Volume: calculated and measured

### Cu2FeSnS4 (I-42m)
| source | value | notes |
|---|---|---|
| measured | 19.91 Å³/atom | diffraction |
| DFT (LDA) | 18.58 Å³/atom | calculated |
| DFT (r2SCAN) | 19.71 Å³/atom | calculated |
| MACE-MPA-0 (machine-learned potential) | 20.12 Å³/atom | calculated |

### Ba6Fe8S15 (I4/m)
| source | value | notes |
|---|---|---|
| measured | 23.01 Å³/atom | diffraction |
| r²SCAN+rVV10 | 22.86 Å³/atom | calculated |
| DFT (r2SCAN) | 23.35 Å³/atom | calculated |

### fluorite-type SrCl2 (Fm-3m)
| source | value | notes |
|---|---|---|
| measured | 28.23 Å³/atom | diffraction |
| measured | 28.30 Å³/atom | diffraction |
| DFT (PBE) | 29.09 Å³/atom | calculated |
| hybrid DFT (HSE06) | 28.67 Å³/atom | calculated |
| DFT (r2SCAN) | 28.51 Å³/atom | calculated |

### Ba5Ho8Zn4O21 (I4/m)
| source | value | notes |
|---|---|---|
| measured | 14.23 Å³/atom | diffraction |
| DFT (r2SCAN) | 14.01 Å³/atom | calculated |

### BaHgS2 (Pmc21)
| source | value | notes |
|---|---|---|
| measured | 27.86 Å³/atom | 296 K, diffraction |
| PBE0 | 28.43 Å³/atom | calculated |
| DFT (LDA) | 26.13 Å³/atom | calculated |
| DFT (r2SCAN) | 28.45 Å³/atom | calculated |

### CaCrP2O7 (P-1)
| source | value | notes |
|---|---|---|
| measured | 11.85 Å³/atom | diffraction |
| hybrid DFT (HSE06) | 12.42 Å³/atom | calculated |
| r²SCAN+U | 11.91 Å³/atom | calculated |

### LuCuW2O8 (P2/c)
| source | value | notes |
|---|---|---|
| measured | 12.02 Å³/atom | diffraction |
| r²SCAN+rVV10 | 11.75 Å³/atom | calculated |
| DFT (r2SCAN) | 11.93 Å³/atom | calculated |

### Se2Cl2 (P21/c)
| source | value | notes |
|---|---|---|
| measured | 29.72 Å³/atom | diffraction |
| r²SCAN+D4 | 29.74 Å³/atom | calculated |
| r²SCAN+rVV10 | 28.74 Å³/atom | calculated |

### rhombohedral Ca3SiO5
| source | value | notes |
|---|---|---|
| measured | 13.10 Å³/atom | diffraction |
| PBE0 | 13.66 Å³/atom | calculated |
| DFT (r2SCAN) | 13.62 Å³/atom | calculated |
| DFT (PBE) | 13.98 Å³/atom | calculated |

### EuAgP (P63/mmc)
| source | value | notes |
|---|---|---|
| measured | 22.46 Å³/atom | diffraction |
| DFT (PBE) | 22.26 Å³/atom | calculated |
| DFT (r2SCAN) | 22.12 Å³/atom | calculated |

### RbLiBi2Mo4O16 (C2/c)
| source | value | notes |
|---|---|---|
| measured | 14.03 Å³/atom | diffraction |
| DFT (r2SCAN) | 14.07 Å³/atom | calculated |

### K6Na2MnW6O24·12H2O (R-3m)
| source | value | notes |
|---|---|---|
| measured | 11.97 Å³/atom | diffraction |
| r²SCAN+U+rVV10 | 11.71 Å³/atom | calculated |
| r²SCAN+U | 11.96 Å³/atom | calculated |

### YbMg2 (P63/mmc)
| source | value | notes |
|---|---|---|
| measured | 28.33 Å³/atom | diffraction |
| DFT (PBEsol) | 27.24 Å³/atom | calculated |
| MACE-MPA-0 (machine-learned potential) | 28 Å³/atom | calculated |
| DFT (r2SCAN) | 26.82 Å³/atom | calculated |

### SnTaS2 (P63/mmc)
| source | value | notes |
|---|---|---|
| measured | 20.49 Å³/atom | diffraction |
| HSEsol | 20.22 Å³/atom | calculated |
| DFT (PBE) | 21.35 Å³/atom | calculated |
| DFT (PBEsol) | 20.41 Å³/atom | calculated |

### C4H4Cl4O3 (P21/c)
| source | value | notes |
|---|---|---|
| measured | 14.61 Å³/atom | 293 K, diffraction |
| r²SCAN+rVV10 | 13.62 Å³/atom | calculated |

### olivine-type MgAl2S4
| source | value | notes |
|---|---|---|
| measured | 19.10 Å³/atom | diffraction |
| DFT (r2SCAN) | 19.21 Å³/atom | calculated |
| HSEsol | 18.77 Å³/atom | calculated |
| hybrid DFT (HSE06) | 19.16 Å³/atom | calculated |